r2SCAN gives Y3Sc4GaN8 (Pm) (remark: doubtful: it includes the strain energy of another functional's geometry) a formation energy of -1.81 eV per atom.
vdW-DF-C09 predicts that Ge2 Nb1 Ti1 (Cmmm) has a density of states within about 0.2 eV of the Fermi level of 0.523 states/eV per atom and a mean Fermi velocity of 4.095 10⁵ m/s.
PBEsol predicts that ordered W0.5Mo0.5N (Pmm2) (-1.5% [001] uniaxial strain) has a calculated band gap of 0.00 eV.
TPSS gives Au (gold) a density of states within about 0.2 eV of the Fermi level of 0.283 states/eV per atom, a mean Fermi velocity of 13.52 10⁵ m/s, a shear modulus (Hill average) of 27.20 GPa, a Young's modulus (Hill average) of 77.62 GPa, an elastic constant C11 of 196.6 GPa and an elastic constant C12 of 167.4 GPa. Experimentally, it has a shear modulus of 27 GPa, a Young's modulus of 81 GPa (fcc, 293 K), a C11 of 190 GPa and a C12 of 157 GPa (fcc, single crystal, 298 K).
SevenNet-l3i5 (machine-learned potential) gives Al3 Ni2 (R-3m) a volume of 13.6 Å³ per atom.
PBEsol predicts that a sheet of SnSe (-2% biaxial strain in its plane) has a hole mass (harmonic mean over directions) of 0.096 m_e.
PBEsol gives Cu1 Sn1 (P6/mmm) a density of states within about 0.2 eV of the Fermi level of 0.397 states/eV per atom.
PBEsol gives ordered Mg0.25Zn0.75O (P3m1) a volume of 11.9 Å³ per atom.
MACE-MPA-0 (machine-learned potential) gives a sheet of FeSe (-2% uniaxial strain along a shortest lattice vector) an energy relative to the unstrained cell of 0.978 meV/atom and a uniaxial stress, positive in tension of -0.463 N/m.
PBE predicts that Br3 Li2 (R-3c) has a volume of 24.3 Å³ per atom.
rVV10 predicts that ordered W0.25Mo0.75O3 (Pm) (+1.5% [100] uniaxial strain) has a volume of 13.0 Å³ per atom.
LDA predicts that diamond cubic metallic lead has a volume of 37.1 Å³ per atom. In the lab, Pb (Fm-3m) shows a volume of 30.32 Å³/atom (diffraction).
LDA predicts that a sheet of GaTe (gallium(II) telluride) (biaxial strain ε∥ = +1.6%) has an ionization potential of 5.41 eV.
PBE predicts that Au4 Ge1 P4 Pb1 (Amm2) has a volume of 20.9 Å³ per atom.
PBEsol gives 4H-silicon carbide (P6_3mc) (+0.5% [0001] uniaxial strain) a lowest optical phonon at the zone centre (negative if imaginary) of 188.6 cm⁻¹ and a mean electronic relative permittivity of 7.194. Experiment gives unstrained SiC (4-layer polytype, P63mc) an electronic permittivity of 6.78 (along c, fit to measured refractive indices).
PBE predicts that Rb2Mg2SbBi (P4mm) (-2% uniaxial strain along [001]) has a mean transverse strain of 0.437 %.